DFT results

formula & space group & case & method & remark & result & experiment \\
\hline
ZrNb2VN4 & P2/m & no spin & TM & - & density of states within about 0.4 eV of the Fermi level 0.585 states/eV per atom & - \\
Bi2 Ni1 Ru1 Ti2 & I4̄2d & - & SevenNet-0 (machine-learned potential) & without LO-TO splitting & highest zone-center phonon frequency 205 cm⁻¹ & - \\
RhPt5Ru4 & P4/mmm & - & MACE-MPA-0 (machine-learned potential) & - & volume 15 Å³ per atom & - \\
C₂H₄Sb₄ & P2₁/c & (010)-plane biaxial strain: +2% & optB88-vdW & - & computed band gap 0.0 eV & - \\
Ga1 Ni5 P1 & P4/mmm & - & HSE & - & volume 11 Å³ per atom & - \\
CeIr3B & Pm-3m & - & GGA-PBEsol & - & density 16.06 g/cm³; mean distance to the nearest neighbour 2.286 Å; lattice constant a 4.221 Å; mean distance from the Ir site to its 2 nearest neighbours 2.111 Å & - \\
Au4Ag3In3Sn2 & R3m & - & r²SCAN & - & volume 23 Å³ per atom & - \\
Re3 Ta1 Ti1 & Fmm2 & - & LDA & - & density of states within about 0.2 eV of the Fermi level 0.644 states/eV per atom & - \\
Br4 C1 & I4̄2m & - & HISS+SOC & - & computed smallest direct gap 4.846 eV & - \\
chalcopyrite CuAlS2 & I-42d & -2% biaxial strain in the (110) plane & GGA-PBEsol & - & median energy of the optical transitions 5.941 eV; energy relative to the unstrained cell 7.341 meV/atom; mean in-plane stress, positive in tension -3.163 GPa & - \\
As2 Si1 Zr6 & P6̄2m & - & GGA-PBEsol & without LO-TO splitting & highest zone-center phonon frequency 433 cm⁻¹ & - \\
Ga1 Y1 Zn2 & Cmcm & - & PET-OMAD-S (machine-learned potential) & - & shear modulus (Hill average) 51.53 GPa; Young's modulus (Hill average) 127.0 GPa; Poisson's ratio (Hill average) 0.232; longitudinal speed of sound in a polycrystal 4.661 km/s; transverse speed of sound in a polycrystal 2.753 km/s; elastic Debye temperature 348.6 K & - \\
Fe6 Ge1 In1 & P4/mmm & in the Fe₆AlGe lattice & r²SCAN & - & density of states within about 0.2 eV of the Fermi level 0.422 states/eV per atom; spin polarisation near the Fermi level 4.83 %; largest spin moment on one atom 2.632 μB & - \\
Br4 Cl2 K2 Nb1 & C2/m & - & LDA & doubtful: it includes the strain energy of another functional's geometry & formation energy -1.6 eV per atom & - \\
Ga7AlS8 & P3m1 & +2% biaxial strain in the (0001) plane & HSE06+D3 & - & volume 23 Å³ per atom & - \\
Bi1 Mg1 Sc1 & P4/nmm & - & r²SCAN & - & formation energy -0.5 eV per atom & - \\
Co1 Ge1 Sc2 Si1 & C2/m & - & r²SCAN & - & formation energy -0.8 eV per atom & - \\
At2 Mg1 & I4̄2d & - & HSE & - & bulk modulus 5 GPa & - \\
Ga1 Ir1 Ru1 Zn1 & F4̄3m & - & CHGNet 0.3.0 (machine-learned potential) & - & volume 14 Å³ per atom & - \\
Pd2 Tl3 Y1 & P6/mmm & - & r²SCAN+D3(BJ) & - & volume 22 Å³ per atom & - \\
Ga3 Mn1 Sr1 & Pm3̄m & - & LDA & doubtful: it includes the strain energy of another functional's geometry & formation energy -0.3 eV per atom & - \\
Ba2 O5 W1 & Pnma & +2.25% shear, axes [001] and [100] & CAM-B3LYP & - & computed smallest direct gap 7.529 eV & unstrained Ba2 O5 W1 (Pnma): band gap = 3.9 eV (powder, UV-vis diffuse reflectance) \\
Hf1 I2 O1 & R3m & 0.5 GPa & rev-vdW-DF2 & - & computed band gap 1.0 eV & - \\
Ge2SeTe & - & sheet & rev-vdW-DF2 & - & lattice constant a 4.088 Å; lattice constant b 4.289 Å; mean distance to the nearest neighbour 2.653 Å; height between the outermost atoms 8.763 Å & - \\
rock-salt LuBi & Fm-3m & -1.5% uniaxial strain along [001] & GGA-PBEsol & - & density of states within about 0.2 eV of the Fermi level 0.153 states/eV per atom; mean Fermi velocity 7.758 10⁵ m/s; energy relative to the unstrained cell 3.371 meV/atom; uniaxial stress, positive in tension -2.459 GPa & - \\
Pb4 Pd1 & Ccce & - & MS-PBEl & doubtful & density of states within about 0.2 eV of the Fermi level 0.374 states/eV per atom & - \\
Ge2 N2 O1 & Imm2 & (100)-plane biaxial strain: -1% & HSE06@PBE & - & computed band gap 4.2 eV & - \\
AuAlSe2 & I-42d & - & HSE & - & mean electron effective mass 0.11 electron masses & - \\
Ge1 Si3 Ta3 Zr1 & Pm & - & SG4 & - & density of states within about 0.2 eV of the Fermi level 0.521 states/eV per atom & - \\
BaBiN3 & Pm-3m & - & HSE12 & - & lowest optical phonon at the zone centre (negative if imaginary) -67.25 cm⁻¹ & - \\
Hf6MnAsP & P-6 & spins ferromagnetic & LDA & doubtful & net magnetic moment 0.1 μB per atom & - \\
MoTlOCl4 & C2 & - & mBEEF & - & largest spin moment on one atom 0.870 μB & - \\